compound & space group & system & experiment & theory & remark & result \\
\hline
lautite (CuAsS) & Pnma & Cl substituting for S, 1 in 8 & - & PET-OMat-S (machine-learned potential) & - & ΔE$_{sub}$ 0.15 eV \\
Mg9Si5 & P63/m & Sb substituting for Si (site 1 of 3), 1 in 10 & - & DFT (PBEsol) & - & density of states N(E) averaged over approximately E$_F$ ± 0.4 eV 0.205 states/eV per atom \\
SrCuO$_2$ & Cmcm, No. 63 & $\mathrm{Se_{Cu}}$, 1 in 8 & - & PBEsol+DMFT & - & maximum long-time d-shell magnetic moment in the paramagnetic phase 0.809 μ_B; highest instantaneous on-site magnetic moment of the d electrons 0.929 μ_B \\
NbNi$_2$Al (110) surface & P4/mmm, No. 123 & 17.6 Å film & - & DFT-LDA & - & work function 4.62 eV \\
AuAgIn$_4$ & P4/mmm, No. 123 & $\mathrm{Pt_{Ag}}$, 1 in 4 & - & r2SCAN meta-GGA & - & density of states N(E) averaged over approximately E$_F$ ± 0.4 eV 0.326 states/eV per atom \\
Ba$_2$Cu$_2$Cd$_2$S$_5$ & C2/m, No. 12 & $\mathrm{Ag_{Cu}}$, 1 in 6 & undoped Ba2Cu2Cd2S5 (C2/m): band gap = 2.21 eV (UV-vis diffuse reflectance) & HSE06 hybrid DFT & - & calculated widest DOS gap near the Fermi level E$_F$ 2.111 eV; calculated E$_{gap}$ (HOMO-LUMO) 2.111 eV \\
Ba$_2$YO$_3$F (100) surface & P4/nmm, No. 129 & 10.8 Å film & - & HSE06 hybrid DFT & - & calculated band gap 3.53 eV \\
BaCoTaO$_5$ & C2/c, No. 15 & - & - & HSE06 hybrid DFT & - & minimum interatomic distance 1.863 Å \\
Ta$_3$NbTi$_2$C$_6$ & P3m1, No. 156 & $\mathrm{V_{Ta}}^{×}$ (site 1 of 3), 48-atom cell & - & r2SCAN+SOC & - & density of states N(E) averaged over approximately E$_F$ ± 0.4 eV 0.267 states/eV per atom \\
Li2BF5 & I41/amd & neutral F vacancy (4-fold site), 32-atom cell & - & r2SCAN-L & - & calculated widest DOS gap near the Fermi level E$_F$ 6.199 eV; calculated E$_{gap}$ (HOMO-LUMO) 1.163 eV \\
AlSiO$_3$ (10$\bar{1}$0) surface & P$\bar{3}$1m, No. 162 & 12.3 Å film & - & HISS & - & calculated band gap 5.74 eV \\
LaAlGe & P6$_3$/mmc, No. 194 & $\mathrm{Hf_{La}}$ (site 1 of 2), 1 in 12 & - & HSE06 hybrid DFT & - & density of states N(E) averaged over approximately E$_F$ ± 0.4 eV 0.311 states/eV per atom \\
CrZn$_4$Ir$_4$ & Cm, No. 8 & - & - & r2SCAN meta-GGA & - & Ir–neighbour distance averaged over the 12 closest atoms 2.697 Å; Zn–neighbour distance averaged over the 12 closest atoms 2.702 Å \\
A15 V$_3$Sb & - & - & - & r2SCAN meta-GGA & - & density of states N(E) averaged over approximately E$_F$ ± 0.4 eV 0.706 states/eV per atom \\
Ca$_4$InSb & P4/mmm, No. 123 & $\mathrm{Sb_{Ca}}^{×}$, 24-atom cell & - & DFT-LDA & - & density of states N(E) averaged over approximately E$_F$ ± 0.4 eV 0.478 states/eV per atom \\
ZnCdSb$_2$Te$_4$Cl$_2$ & C2/m, No. 12 & - & - & r2SCAN+SOC & doubtful: it includes the strain energy of another functional's geometry & energy relative to the composition-weighted average of CdSbTe$_2$Cl and ZnSbTe$_2$Cl in their C2/m forms 16.64 meV/atom \\
MnFeSi$_2$ & P4/mmm, No. 123 & $\mathrm{Si_{Fe}}^{×}$, 32-atom cell & - & DFT-LDA & - & density of states N(E) averaged over approximately E$_F$ ± 0.4 eV 0.645 states/eV per atom \\
Ti$_3$GeO$_8$ & Cmmm, No. 65 & $\mathrm{V_{O}}^{×}$ (site 3 of 3), 24-atom cell & - & r2SCAN meta-GGA & - & average outward relaxation of the first-neighbor shell around the defect -0.129 Å; maximum host-atom displacement 0.666 Å \\
Y$_2$Co$_4$Si$_3$P & P4mm, No. 99 & $\mathrm{H_{i}}^{×}$, 40-atom cell & - & r2SCAN meta-GGA & doubtful: the average over energy may be far from the value at the Fermi level itself, and can even change the other way & spin polarization around the Fermi energy 12.09 % \\
In$_2$Te$_5$(I) & - & - & a = 4.39, b = 16.39, c = 13.52 Å (on the paper's own axes) & r2SCAN+D3(BJ) & - & lattice constant a 4.344 Å; unit cell dimension b 16.65 Å; c-axis length 13.65 Å; β (conventional cell) 91.32 deg \\
Au$_2$Cu$_3$InSn$_6$ (11$\bar{2}$0) surface & R$\bar{3}$, No. 148 & 11.2 Å film & - & r2SCAN+SOC & - & density of states N(E) averaged over approximately E$_F$ ± 0.2 eV 0.323 states/eV per atom \\
Li$_5$AlS$_4$ & P2$_1$/m, No. 11 & - & - & DD-RSH-CAM & - & calculated widest DOS gap near the Fermi level E$_F$ 5.606 eV; calculated E$_{gap}$ (HOMO-LUMO) 5.606 eV \\
HfZrO4 & I41md & Ta substituting for Hf, 1 in 4 & - & r2SCAN+D3(BJ)-ATM & - & ΔE$_{sub}$ 3.55 eV \\
Ti$_2$PSb & P6$_3$/mmc, No. 194 & $\mathrm{Sn_{Sb}}$, 1 in 8 & - & HSE06 hybrid DFT & - & density of states N(E) averaged over approximately E$_F$ ± 0.4 eV 0.380 states/eV per atom \\
HgAl$_2$Ga$_2$Sb$_4$Te & Pm, No. 6 & - & - & HSE06 hybrid DFT & - & volume 30.2 Å3/atom \\
HfTaSb$_2$ & P2$_1$, No. 4 & - & - & mBEEF & - & density of states N(E) averaged over approximately E$_F$ ± 0.4 eV 0.477 states/eV per atom; energy relative to the composition-weighted average of HfSb and TaSb in their P213 forms -5.529 meV/atom \\
GeSb$_2$S$_4$ & R3m, No. 160 & $\mathrm{Ge_{S}}^{×}$ (site 2 of 4), 28-atom cell, from the pure elements & - & vdW-DF-cx & doubtful: it includes the strain energy of another functional's geometry & formation energy 1.35 eV \\
LuSc$_3$C$_3$ & Cc, No. 9 & - & - & HSE06 hybrid DFT & - & bulk modulus B 113 GPa \\
RhIn$_2$S$_4$ & Imma, No. 74 & $\mathrm{P_{S}}$ (next to 3 In and 1 Rh), 1 in 16 & - & r2SCAN+SOC & doubtful: it includes the strain energy of another functional's geometry & ΔE$_{sub}$ 0.94 eV \\
Au4InBiSb2 & I4/mmm & neutral In-on-Bi antisite, 32-atom cell & - & HSE06 hybrid DFT & - & density of states N(E) averaged over approximately E$_F$ ± 0.4 eV 0.406 states/eV per atom \\
LiAgCu16 & C2/m & - & - & r2SCAN+SOC & doubtful: it includes the strain energy of another functional's geometry & formation enthalpy 0.02 eV atom⁻¹ \\
Fr$_2$MgSe$_2$ & Ibam, No. 72 & - & - & HSE06 hybrid DFT & - & calculated band gap 2.74 eV \\